Simulation summary

formula & space group & experiment & method & remark & volume per atom [Å^3/atom] \\
\hline
CsSnI$_3$ & Pnma, no. 62 & volume 43.59 Å³/atom (300 K, diffraction) & GGA-PBEsol & it relaxed far from the starting structure & 45 \\
HfAu2 & I4/mmm & - & revPBE & - & 19 \\
Hg$_2$SO$_4$ & P2/c, no. 13 & volume 16.59 Å³/atom (295 K, diffraction) & r2SCANh & - & 17 \\
CsH$_2$PO$_4$ & P2$_1$/m, no. 11 & volume 14.67 Å³/atom (diffraction) & vdW-DF-cx & - & 14 \\
Ni2HfGa & Fm-3m & volume 13.81 Å³/atom (diffraction) & OFR2 & - & 14 \\
zircon-type LuVO$_4$ & I4$_1$/amd, no. 141 & volume 12.80 Å³/atom (298 K, diffraction) & rVV10 & - & 13 \\
Gd$_5$Si$_3$ & P6$_3$/mcm, no. 193 & volume 25.19 Å³/atom (diffraction) & BLYP & - & 27 \\
β-FeB & - & volume 8.23 Å³/atom (300 K, diffraction) & BLYP & - & 8 \\
SrMgSnSe$_4$ & Fdd2, no. 43 & volume 28.47 Å³/atom (293 K, diffraction) & HSE & - & 29 \\
NaH$_3$Se$_2$O$_6$ & P2$_1$/c, no. 14 & - & BEEF-vdW & - & 14 \\
perovskite HoCoO$_3$ & - & volume 10.27 Å³/atom (diffraction) & GGA-PBEsol & - & 10 \\
hcp Tb & P6$_3$/mmc, no. 194 & volume 32.13 Å³/atom (diffraction) & MS2 & - & 31 \\
CrOCl & Pmmn & - & optB88-vdW & - & 16 \\
NaBaP$_3$O$_9$ & P2$_1$2$_1$2$_1$, no. 19 & volume 14.02 Å³/atom (diffraction) & GGA-PBE & - & 15 \\
Ba$_5$(BO$_3$)$_3$F & Pnma, no. 62 & volume 16.12 Å³/atom (293 K, diffraction) & r2SCAN+rVV10 & - & 16 \\
cubic perovskite TlMnCl$_3$ & - & - & PBE+D3 & D3 may have made this false & 26 \\